We ran HISS on In2Al3P3As2 (R3m) (on the lattice of In2Ga3P3As2) and found that its theoretical electronic band gap is 1.77 eV. When zinc-blende GaSb (F-43m) is calculated with vdW-DF2, the theoretical electronic band gap is 0.00 eV. In the lab, GaSb (F-43m) shows a band gap of 0.7 eV (ZnS type, 298 K). When 3R-NbS2 (R3m, no. 160) (+1.5% shear strain between [11-20] and [0001]) is calculated with GAM, the theoretical electronic band gap is 0.00 eV. When unstrained NbS2 (P63/mmc) is measured, the band gap is 0 eV (a metal, no gap). We ran HSE06+D3(BJ) on C2ClNO (P-1, no. 2) (at 6 GPa) and found that its theoretical electronic band gap is 4.25 eV. When MgK2ZnH4F2 (I4/mmm, no. 139) is calculated with B3LYP, the theoretical electronic band gap is 2.46 eV. When NiAs-type ScTe (P63/mmc) (-1% uniaxial strain along [1-100]) is calculated with PBEsol, the theoretical electronic band gap is 0.00 eV. When MgIn2SiO6 (R-3, no. 148) is calculated with PBE0, the theoretical electronic band gap is 4.68 eV. We ran HSE06+D3 on CaAgTeI (R-3m, no. 166) and found that its theoretical electronic band gap is 2.80 eV. When Hf2NbS3Te3 (P3m1, no. 156) is calculated with EV93, the theoretical electronic band gap is 0.00 eV. We ran HSE06 on Au4Zn3 intermetallic (I4/mmm, no. 139) and found that its theoretical electronic band gap is 0.00 eV. When In2Al5P3As4 (R3m) is calculated with r2SCAN50, the theoretical electronic band gap is 3.51 eV. When Ga3PAs2 (Pmm2, no. 25) is calculated with r2SCAN+D3(BJ), the theoretical electronic band gap is 1.32 eV. When HfGe2N4 (I-42d, no. 122) is calculated with HSE06, the theoretical electronic band gap is 3.79 eV. We ran sX-LDA on IrB (iridium boride) (P63/mmc, no. 194) and found that its theoretical electronic band gap is 0.00 eV. We ran GW (G0W0 from PBEsol) on YAl2GaN4 (yttrium aluminum gallium nitride) (Pm, no. 6) and found that its theoretical electronic band gap is 3.27 eV. When Si3GeTe4I4 (P1, no. 1) (-2.25% biaxial strain in the (010) plane) is calculated with sX-LDA, the theoretical electronic band gap is 0.90 eV.